Computed values

1. GaPSSe₃ in P1: DFT-LDA average volume per atom 23.4 Å^3/atom
2. Ti₄CAs₂N in P3̄m1: r²SCAN+SOC average volume per atom 13.0 Å^3/atom
3. Ca2CdTe2S in Immm: WC average volume per atom 27.5 Å^3/atom
4. NbNi₄Ga in C2/m: GGA-PBEsol average volume per atom 12.0 Å^3/atom
5. W₃Sn in Pm3̄n: rev-vdW-DF2 average volume per atom 16.7 Å^3/atom
6. Cs₄SiGeS₆ in Cm: r²SCAN average volume per atom 34.3 Å^3/atom
7. WRhCu₂ in P4/mmm: WC average volume per atom 13.3 Å^3/atom
8. HSbS₂ in C2/m, +0.8% biaxial strain in the (010) plane: BEEF-vdW average volume per atom 24.5 Å^3/atom
9. potassium cyanide (KCN) in Pnma: DFT-LDA average volume per atom 35.2 Å^3/atom
10. ZrVSn in I4/mmm: r²SCAN average volume per atom 19.6 Å^3/atom
11. B19 VPt in Pmma: MEAM (force field) average volume per atom 14.0 Å^3/atom; vs lab value: VPt (P4/mmm): volume = 14.08 Å³/atom (diffraction)
12. CaZnP in C2/m: r²SCAN+rVV10 average volume per atom 20.9 Å^3/atom